Calculated properties

We ran LDA on NbZrTiO6 (P3m1, No. 156) (remark: doubtful: it includes the strain energy of another functional's geometry) and found that its formation energy is -3.25 eV per atom.

When a sheet of ZrTiS2Se2 (+2% uniaxial strain in its plane, at right angles to a shortest lattice vector) is calculated with PET-OMat-S+D3(BJ) (machine-learned potential), the energy relative to the unstrained cell is 3.039 meV/atom and the uniaxial stress, positive in tension is 1.301 N/m.

When FePd6Au (P4/mmm, No. 123) (+1% biaxial strain in the (110) plane) is calculated with PBE, the lattice constant a is 3.953 Å, the lattice constant c is 7.920 Å, the density is 11.96 g/cm³, the mean distance to the nearest neighbour is 2.740 Å, the shortest distance from Pd to its first shell of neighbours is 2.730 Å and the longest distance from Pd to its first shell of neighbours is 2.868 Å.

When HfS2 (P-3m1) (on the lattice of NbS2) is calculated with PBE+D3(BJ), the lowest optical phonon at the zone centre (negative if imaginary) is 155.9 cm⁻¹.

We ran Stillinger-Weber (force field) on CdZnSeTe (P3m1, No. 156) (-1.5% uniaxial strain along [1-100]) and found that its lowest optical phonon at the zone centre (negative if imaginary) is 68.65 cm⁻¹.

We ran PBE on CdZn4S5 (R3m, No. 160) and found that its volume is 21.3 Å³ per atom.

We ran PBE on Cu2Ag5In3 (Pm, No. 6) and found that its density of states within about 0.2 eV of the Fermi level is 0.335 states/eV per atom.

When Ba2FeTaO6 (P4/mmm, No. 123) (+1.2% uniaxial strain along [100]) is calculated with PBE (remark: not the ground state), the computed band gap is 0.00 eV.

We ran PBE+D3 on Mg6Zn2GaN (P4/mmm) (remark: doubtful) and found that its density of states within about 0.2 eV of the Fermi level is 0.442 states/eV per atom.

When a 2D form of Nb2Se2STe (+2% uniaxial strain in its plane, at right angles to a shortest lattice vector) is calculated with PBEsol, the lattice constant a is 3.396 Å, the lattice constant b is 6.104 Å, the mean distance to the nearest neighbour is 2.548 Å, the height between the outermost atoms is 3.462 Å, the shortest distance from Nb to its first shell of neighbours is 2.434 Å and the longest distance from Nb to its first shell of neighbours is 2.821 Å.

We ran PET-OMat-S (machine-learned potential) on Al2Ru (Fm-3m, No. 225) and found that its longitudinal speed of sound in a polycrystal is 5.836 km/s, its transverse speed of sound in a polycrystal is 2.608 km/s and its elastic Debye temperature is 342.2 K. Experimentally, Al2Ru (orthorhombic TiSi2 type, Fddd) has a Debye temperature of 520 K (ceramic, from elastic constants, ultrasonic pulse echo).

When Hg2MgSe2Te (Immm, No. 71) is calculated with PET-MAD-S 1.6 (machine-learned potential), the lowest optical phonon at the zone centre (negative if imaginary) is 24.78 cm⁻¹.

When RuNiSi2 (P21, No. 4) (+1.6% biaxial strain in the (100) plane) is calculated with HSE03 (remark: doubtful: so small a gap may close between the k-points), the computed band gap is 0.03 eV.

When CaCdCo4O8 (F-43m, No. 216) is calculated with PBEsol (remark: doubtful: it includes the strain energy of another functional's geometry), the formation energy is -1.34 eV per atom.

When CsKNiF6 (F-43m, No. 216) is calculated with PBEsol (remark: doubtful), the hole mass (harmonic mean over directions) is 4.863 m_e.

We ran SevenNet-0 (machine-learned potential) on Ba4HfZrPb2O12 (P4/mmm, No. 123) (remark: without LO-TO splitting) and found that its highest zone-center phonon frequency is 718 cm⁻¹.

When a sheet of As2S3 (+2% uniaxial strain in its plane, at right angles to a shortest lattice vector) is calculated with PBEsol, the lattice constant a is 5.814 Å, the lattice constant b is 8.687 Å, the mean distance to the nearest neighbour is 2.269 Å, the height between the outermost atoms is 2.533 Å, the shortest distance from S to its first shell of neighbours is 2.265 Å and the longest distance from S to its first shell of neighbours is 2.288 Å.

We ran PBE on CdZn3O4 (Amm2, No. 38) (remark: doubtful: the gap is so narrow that the bands may be inverted) and found that its mean electron effective mass is 0.06 electron masses.

We ran GW (G₀W₀@LDA) on W2SeTe3 (P3m1, No. 156) (-1.6% biaxial strain in the (0001) plane) and found that its computed smallest direct gap is 1.423 eV.

When Hg2AsF (R3m, No. 160) is calculated with RPBE, the volume is 28.3 Å³ per atom.

We ran WC on HfZrTi2O8 (Pm, No. 6) (+3% uniaxial strain along [010]) and found that its computed band gap is 2.79 eV.

We ran r2SCAN on a sheet of Zn2PI (remark: doubtful) and found that its ionization potential is 4.04 eV.

When TiAsCl (P3m1) (+2% biaxial strain in the (0001) plane) is calculated with GW (G₀W₀@PBE), the computed band gap is 1.11 eV.

When AgSbPCl (Pm, No. 6) (at 1.5 GPa) is calculated with MS2, the density of states within about 0.2 eV of the Fermi level is 0.175 states/eV per atom.

We ran PBEsol on Zn2SeS (P3m1, No. 156) (-2% uniaxial strain along [11-20]) (remark: without LO-TO splitting) and found that its highest zone-center phonon frequency is 332 cm⁻¹.

We ran r2SCAN on GaAl4P4As (R3m, No. 160) (at 6 GPa) and found that its static dielectric constant is 9.7.

When La3Tl (Pm-3m, No. 221) is calculated with PET-OMat-S (machine-learned potential), the lowest optical phonon at the zone centre (negative if imaginary) is 31.24 cm⁻¹.

We ran r2SCAN on CdHgS2 (P-4m2, No. 115) and found that its shear modulus (Hill average) is 15.74 GPa, its Young's modulus (Hill average) is 43.41 GPa, its elastic constant C11 is 87.32 GPa, its elastic constant C12 is 38.37 GPa and its elastic constant C13 is 53.97 GPa.

We ran PBE on Nb6Co11B5 (C2/m) and found that its formation energy is -0.23 eV per atom.

When Ta2MoC3 (P-3m1, No. 164) is calculated with WC, the density of states within about 0.2 eV of the Fermi level is 0.423 states/eV per atom.

When Ta4Co7Ni (C2/m, No. 12) is calculated with PBEsol, the formation energy is -0.26 eV per atom.

We ran MACE-MPA-0 (machine-learned potential) on C5Si7 (P3m1, No. 156) (remark: without LO-TO splitting) and found that its highest zone-center phonon frequency is 716 cm⁻¹.